Benchmark for CsNa2Be6(BO3)5 (C2)

Volume
- calculated, r2SCAN meta-GGA: 11.16 Å³/atom
- experiment: 11.24 Å³/atom (293 K, diffraction)